Computed values

formula; symmetry; system; functional; remark; result; measured
rh-In2O3; -; (0001)-oriented surface, 14.5 Å slab; DFT-PBEsol; -; electron affinity 5.14 eV; In2O3 (Ia-3): electron affinity = 4.5 eV
Cd3Hg2Te5; I-4m2; (100) surface, 4.6 Å film; PBE+D4; -; calculated band gap 1.84 eV; -
Ti4NbReIr2; R-3m; neutral Ti vacancy (14-fold site), 32-atom cell; DFT (LDA); -; "mean outward shift of the defect site's first shell of neighbours -0.181 Å; largest shift of a host atom 2.539 Å"; -
MgO; -; (001) slab, roughly 8 Å in thickness, outermost Mg sites occupied by Zn; DFT-PBE; -; calculated band gap 1.50 eV; -
hexagonal NW; P63mc; -; rSCAN; -; density of states within about 0.4 eV of the Fermi level 0.657 states/eV per atom; -
KBi2; Fd-3m; neutral K vacancy, 24-atom cell, Bi-rich; DFT-r2SCAN; doubtful: the k-mesh, or the interpolation on it, may be too coarse; formation energy 0.73 eV; -
MgCdSSe; R3m; (11-20) surface, 6.2 Å film; MACE-MPA-0 (machine-learned potential); -; surface energy 0.41 J/m²; -
orthorhombic AgK2S4V; Fddd; -; DFT-PBE; -; mean electron effective mass 3.73 electron masses; -
Ti2TaAl3; Pmmm; (110) surface, 9.2 Å film; DFT-PBEsol; -; density of states within about 0.2 eV of the Fermi level 0.945 states/eV per atom; -
fcc Cu; -; -; revPBE; -; "density of states within about 0.2 eV of the Fermi level 0.308 states/eV per atom; mean Fermi velocity 10.76 10⁵ m/s"; -
SnSb; P4/mmm; (100) surface, 15.5 Å film; PW91; -; calculated band gap 0.00 eV; bulk SnSb (alloy, R-3m): band gap = 0 eV (metallic, no gap)
orthorhombic Mo2Ti; Fmmm; (001)-oriented surface, 13.1 Å slab; DFT-r2SCAN; doubtful: it includes the strain energy of another functional's geometry; surface energy 2.75 J/m²; -
tetragonal CdGaInSe4; I-4; -; DFT-PBE; doubtful; static dielectric constant 11.3; -
orthorhombic S3SeTeZn5; Imm2; -; DFT-PBE; -; formation energy -0.68 eV per atom; -
cubic ordered Sc0.25Al0.75N; Pm-3m; -; RPBE; -; elastic Debye temperature 1028 K; -
TiTa2Al9; Fmmm; -; EAM (force field); -; volume 17.3 Å³ per atom; -
hexagonal KMgSb; P63mc; (10-10)-oriented surface, 8.3 Å slab; DFT-PBEsol; -; surface energy 0.35 J/m²; -
monoclinic CuO2Sn; Cm; 2D slab, layer number N = 1; DFT (LDA); -; cleavage energy 0.41 J/m²; -
rhombohedral Co2Fe3; R-3m; -; BLYP; -; net magnetic moment 2.25 μB per atom; -
trigonal PtS2; P-3m1; -; rev-vdW-DF2; -; volume 18.6 Å³ per atom; volume = 18.26 Å³/atom (diffraction)
hexagonal S4VW; P-6m2; -; PBE+D3(BJ); -; "lattice constant a 3.147 Å; lattice constant c 11.85 Å"; -
hexagonal STa; P-6m2; (11-20)-oriented surface, 8.2 Å slab; DFT-PBE; -; density of states within about 0.2 eV of the Fermi level 0.724 states/eV per atom; -
KAgLi2Ta2Nb2O12; R3; -; MACE-MPA-0 (machine-learned potential); doubtful: the cell and its end members may not have kept one structure; energy of mixing from AgLiTaNbO6 and KLiTaNbO6 in the R3 structure 7.917 meV/atom; -
NbSSe; Pm; sheet, 1 layer; PBE+rVV10L; -; work function 5.80 eV; -
NaLiGa2Te4; I-4; -; DFT (LDA); doubtful: the cell and its end members may not have kept one structure; energy of mixing from LiGaTe2 and NaGaTe2 in the I-42d structure 16.19 meV/atom; -
rhombohedral BN; -; -; LDA (VWN); -; mean electron effective mass 0.50 electron masses; -
orthorhombic HfO2; Pca21; (010)-oriented surface, 10.0 Å slab; revPBE; -; ionization potential 7.02 eV; -
TiSiO4; Cmmm; (100) surface, 6.3 Å film; rigid-ion Morse (force field); -; surface energy 1.76 J/m²; -
full-Heusler AlFe2Nb; -; -; DFT-PBE; -; lattice constant a 5.908 Å; -
hexagonal C2GaV; P63mc; (11-20)-oriented surface, 6.6 Å slab; DFT-PBEsol; -; calculated band gap 0.50 eV; -
wurtzite CdS; P63mc; (11-20) surface, 8.3 Å film; DFT-PBEsol; -; surface energy 0.39 J/m²; -
rhombohedral Cd2S4SeZn3; R3m; (11-20)-oriented surface, 7.9 Å slab; DFT-HSE06; -; calculated smallest direct gap 2.998 eV; -